First-principles data

boron oxide-II was studied in HSE06, where its computed least direct gap equals 10.89 eV. Within r²SCAN, CaGeO3 wollastonite (P-1) is found to have a volume of 14.5 Å³ per atom. Experiment gives it a volume of 14.31 Å³/atom (diffraction).